Computed values

Task: estimate the LDA result for Cr4TlGa (space group P4/nmm).
Answer: net spin moment 0.00 μB per atom

Q: What does rVV10 give for wurtzite aluminum arsenide (uniaxially strained by +1% along [0001])?
A: The average volume per atom is 24.1 Å³/atom.
As measured, unstrained AlAs (F-43m) has a volume of 22.67 Å³/atom (diffraction).

Task: estimate the PBEsol result for AlBiTe (space group Pnma, no. 62) (lattice fixed to that of InBiTe).
Answer: average nearest-neighbour interatomic distance 2.735 Å and mean distance d_avg of the 4 nearest atoms from the Al site 2.755 Å

Task: estimate the HSE06 result for pentaniobium trisilicide (space group I4/mcm, no. 140) ((110)-plane biaxial strain: -2.4%).
Answer: average DOS within approximately ±0.4 eV of the Fermi level 0.322 states/eV per atom

Q: What does HISS give for NiWS4 (space group P2/c)?
A: The calculated E_g is 0.00 eV.

Q: What does SOGGA give for Al2SbAs (space group R-3m, no. 166)?
A: The E_form is 0.06 eV atom⁻¹.

Task: estimate the PBEsol result for Na2ThAs2 (space group P-3m1, no. 164).
Answer: stiffness matrix element C33 56.38 GPa, stiffness matrix element C44 27.20 GPa, VRH Poisson's ratio 0.243, longitudinal wave velocity of the polycrystalline aggregate 3.857 km s⁻¹, v_t (polycrystal) 2.247 km s⁻¹ and elastic-constant Debye temperature T_D 251.0 K

Q: What does GFN1-xTB (tight binding) give for TaMo3Se8 (space group P-6m2) (-0.8% biaxial strain in the (0001) plane) (remark: doubtful: it relaxed to a cell whose proportions differ from the given one's by over 8%)?
A: The average volume per atom is 19.5 Å³/atom.

Task: estimate the PBEsol result for HfFeBC (space group P4/nmm) (+3% biaxial strain in the (001) plane) (remark: not the ground state).
Answer: average volume per atom 10.7 Å³/atom

Q: What does HSE06+D3 give for YClAt2 (space group R3m)?
A: The conduction-band effective mass is 0.60 mₑ.

Task: estimate the MACE-MPA-0 (machine-learned potential) result for Fe3Ni2 (space group R-3m, no. 166).
Answer: wavenumber of the lowest-lying optical phonon at the Brillouin zone centre (negative if imaginary) 67.85 1/cm

Task: estimate the vdW-DF2 result for Cu7Sn3 (space group C2/m, no. 12).
Answer: average DOS within approximately ±0.2 eV of the Fermi level 0.310 states/eV per atom